Computed values

According to PBEsol, CdZnSi2As4 in I-4 (-1% biaxial strain in the (100) plane) (remark: without LO-TO splitting) has a highest zone-center phonon frequency of 394 cm⁻¹.
According to r²SCAN, CuTi2P3 in P-4m2, no. 115 has a volume of 14 Å³ per atom.
According to r²SCAN, La2Ru4ZnGe3 in P-4m2, no. 115 has a volume of 19 Å³ per atom.
According to r²SCAN, HfNb3C2N2 in P3m1 has a resistivity from phonons at 300 K (in the basal plane) of 68.22 μΩ cm, a resistivity from phonons at 300 K (along c) of 76.92 μΩ cm, an electron-phonon coupling constant λ of 0.756 and an electrons' mean free path at 300 K of 2.336 nm.
According to vdW-DF-cx, ScInAl2N4 in R3m (+1.5% biaxial strain in the (0001) plane) has a theoretical smallest direct gap of 2.469 eV.
At the r²SCAN level, chalcopyrite silver aluminum ditelluride (-1.6% uniaxial deformation along [110]) shows a theoretical smallest direct gap of 1.714 eV. Experimentally, unstrained AgAlTe2 (I-42d) has a band gap of 2.27 eV.
At the r²SCAN+D3(BJ) level, ordered Mg0.25Cd0.5Zn0.25Se in Pm, no. 6 (P = 1 GPa) shows a mean electronic relative permittivity of 5.713 and a long-wavelength refractive index (mean over directions) of 2.390.
According to HISS, Lu2BiPO8 in C2, no. 5 has a theoretical band gap of 4.1 eV.
At the HSE06 level, Ti6Al3CN2 in Cm, no. 8 shows a volume of 13 Å³ per atom.
At the PBEsol level, red copper oxide in Pn-3m, no. 224 (uniaxial ε_[110] = +3%, ε⊥ = 0) shows an energy relative to the unstrained cell of 4.766 meV/atom and a uniaxial stress, positive in tension of 4.018 GPa.
At the r²SCAN+D3(BJ)-ATM level, VCuGa2 in P4/mmm, no. 123 shows a formation energy of -0.2 eV per atom.
At the PBEsol level, barium trisulfide in Aea2, no. 41 (uniaxial ε_[010] = +2.4%, ε⊥ = 0) (remark: without LO-TO splitting) shows a highest zone-center phonon frequency of 469 cm⁻¹.
At the r²SCAN level, CoAg3C6As6 in P-31m, no. 162 shows a mean electron effective mass of 2.69 electron masses.
According to PBEsol, CuAg in P-3m1, no. 164 has a volume of 14 Å³ per atom.
At the r²SCAN+rVV10 level, Nb2ZnC in P63/mmc, no. 194 (+1% biaxial strain parallel to (10-10)) shows a theoretical band gap of 0.0 eV.
At the PBEsol level, Zr8Pt2AgAu in I4/mmm, no. 139 (ε_biax = -2.4% in the (100) plane, all other strains zero) shows a density of states within about 0.4 eV of the Fermi level of 0.632 states/eV per atom, an energy relative to the unstrained cell of 22.52 meV/atom and a mean in-plane stress, positive in tension of -7.931 GPa.
At the PET-OMAD-S (machine-learned potential) level, scheelite-type BaMoO4 in I41/a shows a shear modulus (Hill average) of 24.13 GPa, a Young's modulus (Hill average) of 63.80 GPa, an elastic constant C11 of 92.07 GPa, an elastic constant C12 of 53.81 GPa, an elastic constant C13 of 42.62 GPa and an elastic constant C33 of 80.32 GPa.
At the PBEsol level, Ba2SrY4O9 in R3, no. 146 shows a static dielectric constant of 18.
According to HSE06, Ru4TiO8 in C2/m, no. 12 has a theoretical band gap of 0.0 eV.
According to PBEsol, YScAlN3 in P3m1, no. 156 (+2.4% uniaxial deformation along [1-100]) has a volume of 11 Å³ per atom.
At the PBEsol level, SrSn4 in I4/mmm shows a volume of 31 Å³ per atom. Experimentally, SrSn4 (Cmcm) has a volume of 28.32 Å³/atom (293 K, diffraction).
According to r²SCAN, AuZn5 in P-62m (at 2.5 GPa) has a change in volume of -2.110 %.
At the r²SCAN level, CsRb2Ir3Te6 in Cm, no. 8 shows a lowest optical phonon at the zone centre (negative if imaginary) of 53.74 cm⁻¹.
According to r²SCAN, FeCu2Ga4 in I4/mmm (-1% biaxial strain in the (100) plane) has a density of states within about 0.2 eV of the Fermi level of 0.452 states/eV per atom, an energy relative to the unstrained cell of 2.349 meV/atom and a mean in-plane stress, positive in tension of -2.705 GPa.